crystal & space group & experimental value & theory & remark & result \\
\hline
CaSiO3 & P21/m & - & HSE06 & - & calculated least direct gap 6.38 eV; calculated band gap with spin-orbit coupling 6.26 eV \\
AuSnPSe3 & P-1 & - & HSE06 & - & calculated least direct gap 1.48 eV; calculated band gap with spin-orbit coupling 1.07 eV; calculated least direct gap with spin-orbit coupling 1.43 eV \\
Cr2AmF12 & P-1 & - & HSE06 & - & calculated least direct gap 1.90 eV \\
ZrCoAs & F-43m & - & r2SCAN & - & calculated least direct gap 2.16 eV \\
SrNb2O6 & C2/m & SrNb2O6 (P21/c): band gap 4.18 eV (powder, UV-vis diffuse reflectance absorption edge) & HSE06 & - & calculated least direct gap 5.21 eV; calculated band gap with spin-orbit coupling 5.21 eV \\
C4H9NO3 & P212121 & - & HSE06 & - & calculated least direct gap 6.98 eV; calculated band gap with spin-orbit coupling 6.94 eV \\
RbAgThS3 & Cmcm & - & r2SCAN+rVV10 & - & calculated least direct gap 2.87 eV; calculated band gap with spin-orbit coupling 2.83 eV \\
Na3PaTi2S6 & C2/m & - & HSE06 & - & calculated least direct gap 1.32 eV \\
Cs7O2Br3 & I4/mmm & - & HSE06 & - & calculated least direct gap 1.79 eV; calculated band gap with spin-orbit coupling 1.79 eV \\
Nd3TaO7 & Cmcm & - & r2SCAN & 4f levels left out & calculated least direct gap 4.28 eV; calculated band gap with spin-orbit coupling 3.90 eV; calculated least direct gap with spin-orbit coupling 4.14 eV \\
Li2PaSbO6 & R-3 & - & r2SCAN & - & calculated least direct gap 3.51 eV; calculated band gap with spin-orbit coupling 3.34 eV \\
C26H48Cl2P2Pd & P1 & - & HSE06 & - & calculated least direct gap 4.52 eV; calculated band gap with spin-orbit coupling 4.38 eV \\
alpha-PbSnF4 & - & PbSnF4 (fluorite, Fm-3m): band gap 3.5 eV (quenched to room temperature) & HSE06 & - & calculated least direct gap 4.38 eV; calculated band gap with spin-orbit coupling 4.13 eV; calculated least direct gap with spin-orbit coupling 4.24 eV \\
RbLiTlI3 & P21/m & - & r2SCAN+rVV10 & - & calculated least direct gap 3.53 eV; calculated band gap with spin-orbit coupling 3.10 eV \\
Ca2AsCl & C2/c & - & HSE06 & - & calculated least direct gap 2.04 eV; calculated band gap with spin-orbit coupling 2.02 eV \\
Hf3Pt4Sb4 & I-42m & - & HSE06 & - & calculated least direct gap 1.93 eV; calculated band gap with spin-orbit coupling 1.14 eV; calculated least direct gap with spin-orbit coupling 1.79 eV \\
Ca2Ag3AsO6 & C2/m & - & HSE06 & - & calculated least direct gap 2.40 eV; calculated band gap with spin-orbit coupling 2.28 eV \\
C8H10N4NiO6S2 & P-1 & - & HSE06 & - & calculated least direct gap 3.63 eV \\
Pb3GeBr8 & R-3m & - & HSE06 & - & calculated least direct gap 2.87 eV; calculated band gap with spin-orbit coupling 2.67 eV; calculated least direct gap with spin-orbit coupling 2.77 eV \\
CuRuO3F & P-1 & - & r2SCAN & - & calculated least direct gap 0.60 eV \\
Ba4TiP4 & P-43n & - & HSE06 & - & calculated least direct gap 1.68 eV; calculated band gap with spin-orbit coupling 1.66 eV \\
CaV2(PO4)2 & C2/c & - & HSE06 & - & calculated least direct gap 3.35 eV \\
AuIn3Sn2S8 & R3m & - & HSE06 & - & calculated least direct gap 1.11 eV; calculated band gap with spin-orbit coupling 0.09 eV; calculated least direct gap with spin-orbit coupling 1.10 eV \\
Ba2MgAl2Sb4 & C2/m & - & HSE06 & - & calculated least direct gap 0.63 eV; calculated band gap with spin-orbit coupling 0.27 eV; calculated least direct gap with spin-orbit coupling 0.55 eV \\